Simulation summary

MACE-MPA-0 (machine-learned potential) gives PuRu<sub>2</sub> intermetallic (space group P6<sub>3</sub>/mmc) a volume of 17.7 Å³ per atom. Experiment gives PuRu2 (Fd-3m) a volume of 17.38 Å³/atom (diffraction).
r²SCAN gives CoCs<sub>5</sub>SeO<sub>2</sub> (space group P4/mmm) a largest spin moment on one atom of 1.860 μB.
PBEsol+SOC gives Mn2CoGe (space group P4/mmm) (-3% biaxial strain in the (001) plane) a density of states within about 0.2 eV of the Fermi level of 1.018 states/eV per atom, a largest spin moment on one atom of 2.045 μB and a largest orbital moment on one atom, in size of 0.033 μB.
WC gives AgAl<sub>3</sub> intermetallic (space group P6<sub>3</sub>/mmc) a density of states within about 0.2 eV of the Fermi level of 0.446 states/eV per atom.
r²SCAN gives the thallium sodium silver oxide TlNa<sub>2</sub>AgO<sub>2</sub> (space group I4/mmm) a formation energy of -0.93 eV per atom.
r2SCAN+D3(BJ) predicts that C<sub>10</sub>H<sub>8</sub>N<sub>2</sub> (space group P2<sub>1</sub>/c) has a volume of 10.2 Å³ per atom. When it is measured, the volume is 10.67 Å³/atom (100 K, diffraction).
r²SCAN predicts that the copper bismuth oxide CuBiO<sub>2</sub> (space group P2<sub>1</sub>/m) has an energy relative to the Pma2 structure of -225.9 meV/atom.
HSE gives the calcium molybdenum oxide Ca<sub>2</sub>MoO<sub>5</sub> (space group C2) (biaxially strained by -1.5% in the (001) plane) a theoretical smallest direct gap of 4.607 eV, an energy relative to the unstrained cell of 2.979 meV/atom and a mean in-plane stress, positive in tension of -1.870 GPa.
GGA-PBEsol gives the hafnium titanium chromium nitride Hf<sub>2</sub>TiCrN<sub>4</sub> (space group Imma) a net magnetic moment of 0.13 μB per atom.
r²SCAN predicts that CuPN<sub>2</sub> (space group I-42d) (-2.4% axial strain in the [001] direction) (remark: doubtful) has a hole mass (harmonic mean over directions) of 2.155 m_e.
r²SCAN predicts that a nanosheet of ordered InSe<sub>0.5</sub>S<sub>0.5</sub> (remark: doubtful) has an electron affinity of 4.27 eV.
MACE-MPA-0 (machine-learned potential) gives the barium copper titanium sulfide BaCu<sub>2</sub>TiS<sub>4</sub> (space group I222) a volume of 23.5 Å³ per atom.
r2SCAN+rVV10 gives the tin iridium oxide SnIr<sub>3</sub>O<sub>8</sub> (space group Immm) a density of states within about 0.4 eV of the Fermi level of 0.442 states/eV per atom.
AM05 predicts that the barium arsenide BaAs<sub>3</sub> (space group C2/m) (-1% axial strain in the [001] direction) has a volume of 27.5 Å³ per atom.
rev-vdW-DF2 gives ZrSnSSe<sub>3</sub> (space group P2<sub>1</sub>/m) (remark: doubtful: the gap is so narrow that the bands may be inverted) a mean electron effective mass of 0.75 electron masses.
BEEF-vdW gives Hf3TiP4 (space group P2/c) a density of states within about 0.4 eV of the Fermi level of 0.515 states/eV per atom.
r²SCAN gives Co<sub>6</sub>PdNi intermetallic (space group Pmm2) a formation energy of 0.02 eV per atom.
PET-OMAD-S (machine-learned potential) predicts that ordered Mg<sub>0.6</sub>Zn<sub>0.4</sub>S<sub>0.2</sub>Te<sub>0.8</sub> (space group R3m) has a formation energy of -0.67 eV per atom.
HSE gives ZnMg<sub>5</sub>Se<sub>3</sub>Te<sub>3</sub> (space group P3m1) (biaxially strained by +1.5% in the (11-20) plane) a theoretical band gap of 2.34 eV.
HSE predicts that Pb3Sn2S3Te2 (space group R3m) has a theoretical smallest direct gap of 0.462 eV.
WC gives the lead copper platinum oxide PbCuPt<sub>2</sub>O<sub>6</sub> (space group Cmmm) a net magnetic moment of 0.00 μB per atom.
HSE12 gives the barium bismuth tantalum oxide Ba<sub>2</sub>BiTaO<sub>6</sub> (space group R-3) (remark: doubtful: the cell's symmetry or starting geometry may have kept it from a lower structure) a theoretical smallest direct gap of 3.966 eV. As measured, Ba2BiTaO6 (R-3) has a band gap of 3.2 eV (film, 40 nm, optical absorption).
MACE-MPA-0 (machine-learned potential) gives BaLaNiRuO6 (space group I-4) a volume of 13.0 Å³ per atom.
PBEsol+DMFT gives the nickel tantalum chloride NiTa<sub>2</sub>Cl<sub>12</sub> (space group P-1) (-1.2% axial strain in the [100] direction) a largest lasting moment of a d shell in the paramagnet of 1.866 μB and a largest instantaneous moment of a d shell of 1.905 μB.